{"compound": "orthorhombic AlCu3", "space_group": "Pmmn, No. 59", "method": "r2SCAN, from the optical spectrum", "plasma energy of the free electrons [eV]": 8.14}
{"compound": "orthorhombic WF6(211) surface", "method": "r2SCAN+rVV10", "surface energy [J/m²]": 0.14}
{"compound": "RbLiZn3O4", "space_group": "Cm", "method": "at 0 K, r2SCAN", "largest clamped Pockels coefficient r [pm/V]": 4.23, "clamped n³r over the permittivity along the field in the best direction [pm/V]": 2.29, "largest clamped n³r [pm/V]": 29.0}
{"compound": "BiGaS3", "space_group": "P21/m", "method": "phonons at Γ and the response to a field (r2SCAN+rVV10)", "static permittivity, as AMSET was given it": 17.0, "polar phonon's effective energy [meV]": 30}
{"compound": "hexagonal Mn6TmGe6", "space_group": "P6/mmm, No. 191", "method": "r2SCAN meta-GGA", "volume [Å³ per atom]": 14.4, "experiment": "volume 14.71 Å³/atom (diffraction)"}
{"compound": "orthorhombic Mn2CaO4", "space_group": "Pbcn, No. 60", "method": "r2SCAN+U", "formation energy [eV per atom]": -2.41}
{"compound": "Zr5In3C", "space_group": "P63/mcm", "method": "r2SCAN meta-GGA", "theoretical band gap [eV]": 0.00}
{"compound": "orthorhombic Ta2LiSe4", "space_group": "Pnnm, No. 58", "method": "r2SCAN+rVV10", "plasma frequency along a [eV]": 3.05, "plasma frequency along b [eV]": 1.30, "plasma frequency along c [eV]": 2.88, "highest plasma frequency of any direction [eV]": 3.05}